Simulation summary

[r2SCAN shifted to the HSE06 gap] BaO8PtV2 (space group P-3): refractive index perpendicular to the c axis at 589 nm = 2.27, refractive index along the c axis at 589 nm = 2.23
[r2SCAN+rVV10 shifted to the HSE06 gap] AgRb2S4Ta (space group Fddd): n (E ∥ a, λ = 589 nm) = 2.28, refractive index along the b axis at 589 nm = 2.18, refractive index along the c axis at 589 nm = 2.15
[r2SCAN+rVV10 shifted to the HSE06 gap] diamminecadmium chloride (Cd(NH3)2Cl2) (space group C2/m): RI at 589 nm (vibration direction 17° from a) = 1.68, refractive index along the b axis at 589 nm = 1.72, index of refraction at 589 nm for light polarized 17° from the c-axis = 1.74; vs expt.: Cd(NH3)2Cl2 (Cmm2): refractive index 1.705 (at 589 nm, greatest principal value, grain immersion in white light)
[r2SCAN shifted to the HSE06 gap] BiCaO6SrY (space group P-4n2): refractive index perpendicular to the c axis at 589 nm = 2.01, refractive index along the c axis at 589 nm = 2.03
[r2SCAN shifted to the HSE06 gap + SOC] Rb(UO2)2(C2O4)2(OH)·2H2O (space group P21/m): refractive index along the b axis at 589 nm = 1.63, RI at 589 nm (vibration direction 39° from a) = 1.63, index of refraction at 589 nm for light polarized 34° from the c-axis = 1.73
[r2SCAN+rVV10 shifted to the HSE06 gap] CePuBr6 (space group C2/m): refractive index along the b axis at 589 nm = 1.77, RI at 589 nm (vibration direction 35° from a) = 1.84, index of refraction at 589 nm for light polarized 51° from the c-axis = 1.84
[r2SCAN shifted to the HSE06 gap] ErLi4S8Tb3 (space group R-3m): refractive index perpendicular to the c axis at 589 nm = 2.49, refractive index along the c axis at 589 nm = 2.37
[r2SCAN+rVV10 shifted to the HSE06 gap] Cl2IIn (space group C2/m): RI at 589 nm (vibration direction 36° from a) = 1.95, refractive index along the b axis at 589 nm = 2.10, index of refraction at 589 nm for light polarized 48° from the c-axis = 2.13
[r2SCAN shifted to the HSE06 gap] B2BaSe6Si (space group P1): RI at 589 nm (vibration direction 29° from a) = 2.64, refractive index at 589 nm in a direction 35° from the b axis = 2.65, index of refraction at 589 nm for light polarized 41° from the c-axis = 2.73
[r2SCAN shifted to the HSE06 gap] CaZn7O8 (space group P3m1): refractive index perpendicular to the c axis at 589 nm = 2.00, refractive index along the c axis at 589 nm = 1.99
[r2SCAN shifted to the HSE06 gap] tin niobate (SnNb2O6) (space group R3): refractive index perpendicular to the c axis at 589 nm = 2.36, refractive index along the c axis at 589 nm = 2.42
[r2SCAN shifted to the HSE06 gap] Ruddlesden–Popper O7Sr3Ti2: refractive index perpendicular to the c axis at 589 nm = 2.18, refractive index along the c axis at 589 nm = 2.21